[AK13] Ta₂Mg₂O₇ (space group #12): ε∞ (isotropic average) = 3.126, long-wavelength refractive index n∞ averaged over polarisation directions = 1.768
[PBEsol] TiPbBa₂O₆ (space group #225), (001) plane strained biaxially by +3%: ε∞ (isotropic average) = 6.348, long-wavelength refractive index n∞ averaged over polarisation directions = 2.520
[PBEsol] Ba₂AsBr (space group #166) (remark: doubtful): ε∞ (isotropic average) = 6.373, long-wavelength refractive index n∞ averaged over polarisation directions = 2.524
[PBEsol] Ba₂NaO₆Br (space group #225), cell parameters taken from NaBa₂O₆I (remark: doubtful): ε∞ (isotropic average) = 4.030, long-wavelength refractive index n∞ averaged over polarisation directions = 2.007
[PBEsol] ZnPtTaLi (space group #216) (remark: doubtful): ε∞ (isotropic average) = 21.64, long-wavelength refractive index n∞ averaged over polarisation directions = 4.652
[r2SCAN+D3(BJ)] UAg₂O₄ (space group #65) (remark: doubtful): ε∞ (isotropic average) = 5.178, long-wavelength refractive index n∞ averaged over polarisation directions = 2.276
[AK13] Ca₃GeO₅ (space group #215): ε∞ (isotropic average) = 3.119, long-wavelength refractive index n∞ averaged over polarisation directions = 1.766, Δn (ne − no) = 0.000
[PBEsol] NiSrTeO₆ (space group #149) (remark: doubtful): ε∞ (isotropic average) = 5.581, long-wavelength refractive index n∞ averaged over polarisation directions = 2.362
[PBEsol] KIBr₂ (space group #194): ε∞ (isotropic average) = 3.032, long-wavelength refractive index n∞ averaged over polarisation directions = 1.741
[PBEsol] Au₂Cs₄PSb (space group #38) (remark: doubtful): ε∞ (isotropic average) = 7.404, long-wavelength refractive index n∞ averaged over polarisation directions = 2.721
[LDA] BN (space group #216): ε∞ (isotropic average) = 4.563, long-wavelength refractive index n∞ averaged over polarisation directions = 2.136, Δn (ne − no) = 0.000 [measured: electronic permittivity 4.5, refractive index 2.117 (zincblende, visible range); BN (hexagonal layered (hBN), P63/mmc): size of the birefringence 0.9 (single crystal, at 250 nm, optically negative, imaging spectroscopic ellipsometry)]
[PBEsol] RbKPb2As2 (space group P3m1) (remark: doubtful): ε∞ (isotropic average) = 12.21, long-wavelength refractive index n∞ averaged over polarisation directions = 3.494
[PBEsol] NbTlNa₂O₄ (space group #121): ε∞ (isotropic average) = 3.919, long-wavelength refractive index n∞ averaged over polarisation directions = 1.980, Δn (ne − no) = -0.012
[PBEsol] BeZn3SeTe3 (space group Amm2) (remark: doubtful): ε∞ (isotropic average) = 8.334, long-wavelength refractive index n∞ averaged over polarisation directions = 2.887
[PBEsol] cubic Na₃SbSe₄, 6 GPa (remark: doubtful): ε∞ (isotropic average) = 8.574, long-wavelength refractive index n∞ averaged over polarisation directions = 2.928
[PBEsol] TaCs₂OCl₅ (space group #107): ε∞ (isotropic average) = 2.994, long-wavelength refractive index n∞ averaged over polarisation directions = 1.730, Δn (ne − no) = -0.057